Within r²SCAN, Fe$_{2}$NbMgP$_{2}$ (space group P4/nmm) is found to have a net spin moment of 0.0 μ_B/atom.
Sn$_{3}$Hf$_{5}$Ba (space group Cmcm) was studied in r²SCAN, where its density equals 9.39 g/cc, its decomposition energy (negative if stable) equals 240 meV atom⁻¹, its atomization energy per atom equals 5.06 eV per atom and its total density of states (TDOS) at E$_{F}$ equals 0.69 per eV per atom.
Within r²SCAN+rVV10, BrF$_{5}$ (space group Pnma) is found to have a formation energy of -1.0 eV per atom.
ordered Hg$_{0.5}$Zn$_{0.5}$As (space group P4$_{2}$/m) was studied in r²SCAN, where its shear modulus equals 14 GPa and its E-modulus equals 39 GPa.
RuZnF$_{7}$ (space group C2/m) was studied in r²SCAN+rVV10, where its maximum magnetic moment on an individual atom equals 1.54 μB, its μ$_{0M}$ equals 0.00 T and its ferromagnetic stabilization energy relative to the lowest competing magnetic order equals -3 meV per magnetic atom.
Within r²SCAN, BeMg$_{2}$Si$_{3}$N$_{6}$ (space group P1) is found to have a shear modulus of 132 GPa and an E-modulus of 325 GPa.
Within r²SCAN+U, Ti$_{2}$MnO$_{6}$ (space group I4$_{1}$md) is found to have a net spin moment of 0.0 μ_B/atom.
VLuGe (space group I4/mmm) was studied in GGA-PBEsol (remark: the magnetic order is undecided), where its maximum magnetic moment on an individual atom equals 0.06 μB, its μ$_{0M}$ equals 0.05 T and its absolute value of the spin polarization at E$_{F}$ equals 4 %.
Within r²SCAN+DMFT at 600 K with a fixed double counting, paramagnetic, Mn2VSi (space group Fm-3m) (double counting: fixed, bands: r2scan, kelvin: 600) is found to have an E$_{g}$ (DMFT, paramagnetic) of 0.0 eV, a DMFT mass renormalization of 1.38, a DMFT electronic specific heat coefficient per formula unit of 9.6 mJ/(mol K²), a local magnetic moment at long times in dynamical mean-field theory of 0.28 μB and a DMFT local moment μ$_{loc}$ (instantaneous) of 1.82 μB.
Within r²SCAN+rVV10, V$_{3}$Cr$_{5}$Ag$_{4}$Se$_{16}$ (space group P2/m) is found to have a formation energy of -0.7 eV per atom.
Within r²SCAN, Mn$_{2}$SiO$_{4}$ (space group I4/mmm) is found to have an incompressibility of 210 GPa. Experimentally, Mn2SiO4 (olivine, Pnma) has a bulk modulus of 128 GPa (single crystal, 298 K, adiabatic).
Within r²SCAN, tetragonal ZrOS (space group P4/nmm) is found to have a net spin moment of 0.0 μ_B/atom.
CaCr3O4 (space group Pm-3n) was studied in r²SCAN+U, where its incompressibility equals 160 GPa.
Within r²SCAN+U, Ni$_{4}$ZnO$_{8}$ (space group R$\bar{3}$m) is found to have a shear modulus of 65 GPa and an E-modulus of 166 GPa.
ordered ZnSn$_{0.5}$Si$_{0.5}$N$_{2}$ (space group I$\bar{4}$) was studied in r²SCAN+rVV10, where its net spin moment equals 0.0 μ_B/atom.
ordered Sr$_{0.5}$Ca$_{0.5}$AuAs (space group Imm2) was studied in r²SCAN, where its shear modulus equals 23 GPa and its E-modulus equals 63 GPa.
Within r²SCAN, Pd$_{14}$Co$_{2}$S$_{7}$ (space group Fmm2) is found to have a formation energy of -0.3 eV per atom.
Within HSE06, with r²SCAN's spin-orbit correction, vacancy-ordered double perovskite PtCs$_{2}$I$_{6}$ (light: sun, lifetime: 1, gap: HSE06, bands: semilocal) is found to have a computed absorber band gap in the cell of 1.06 eV. When it is measured, the band gap is 1.3 eV (powder, experimental gap).
Within r²SCAN+rVV10, Nb$_{2}$CeSb$_{4}$ (space group Cmmm) is found to have a maximum magnetic moment on an individual atom of 1.01 μB, a μ$_{0M}$ of 0.00 T, an absolute value of the spin polarization at E$_{F}$ of 0.00 % and a ferromagnetic stabilization energy relative to the lowest competing magnetic order of -7 meV per magnetic atom.
ZrSc$_{2}$CoO$_{6}$ (space group Pcca) was studied in r²SCAN+U (remark: the magnetic order is undecided), where its maximum magnetic moment on an individual atom equals 2.63 μB, its μ$_{0M}$ equals 0.00 T and its ferromagnetic stabilization energy relative to the lowest competing magnetic order equals -1 meV per magnetic atom.
The (110) surface of Pb2Cd4HfO8 (space group I4/mmm) was studied in r²SCAN (remark: perhaps lowered by a distortion), where its surface energy per unit area equals 0.4 J/m^2.
Within r²SCAN+rVV10, Au$_{2}$LaSb$_{2}$ (space group P4/nmm) is found to have a formation energy of -0.6 eV per atom.
Within r²SCAN, VTiLiO$_{4}$ (space group Cmcm) is found to have a net spin moment of 0.0 μ_B/atom.
SnHgLi$_{2}$Te$_{4}$ (space group Pmn2$_{1}$) was studied in HSE06 with spin-orbit coupling, where its HSE06 band gap including spin-orbit coupling equals 1.12 eV, its HSE06 spin splitting at the valence band maximum equals 0.000 meV, its HSE06 linear spin-splitting constant α$_{VBM}$ equals 0.11 eV Å, its Rashba contribution to the spin texture at the valence band edge (HSE06) equals 93 %, its single-axis spin fraction at the valence band edge in HSE06 equals 75 % and its overall uniaxial spin fraction at the valence band maximum in HSE06 equals 63 %.